Q: What does r2SCAN+rVV10 give for Mn4OSe3 (space group P-4m2)?
A: The max. atomic moment is 4.20 μ_B, the saturation magnetisation μ_0M_s is 0.00 T and the E(lowest non-FM order) − E(FM) is -211.7 meV per magnetic atom.

Task: estimate the HSE06 result for Ba2BiVO6 (space group Cmc2_1, no. 36).
Answer: calculated band gap 4.03 eV

Q: What does r²SCAN give for Cs2VF6 (space group Cmcm, no. 63)?
A: The ρ_calc is 4.35 g cm⁻³ and the cohesive energy per atom is 4.50 eV/atom.

Task: estimate the HSE06 result for TlNbS3 (space group Pnma, no. 62).
Answer: calculated minimum direct energy gap 0.88 eV

Q: What does r2SCAN+D4 give for NiAs-type ZrTe?
A: The volume per atom is 23.9 Å3/atom.
In experiments on it, the volume is 22.49 Å³/atom (diffraction).

Q: What does r²SCAN give for ThU2Sb2N3 (space group P4/nmm, no. 129) (remark: the magnetic order is undecided)?
A: The max. atomic moment is 1.45 μ_B, the saturation magnetisation μ_0M_s is 0.20 T, the abs(P(E_F)) is 92 % and the E(lowest non-FM order) − E(FM) is 0.0 meV per magnetic atom.

Q: What does G₀W₀@r2SCAN, before the exciton give for Ca2PN3 (space group Cmce, no. 64)?
A: The calculated G₀W₀ quasiparticle gap (excitonic effects neglected) is 4.59 eV.

Q: What does r²SCAN give for Li2GeO3 (space group C2/c)?
A: The volume per atom is 8.1 Å3/atom.
When Li2GeO3 (Cmc21) is measured, the volume is 10.66 Å³/atom (diffraction).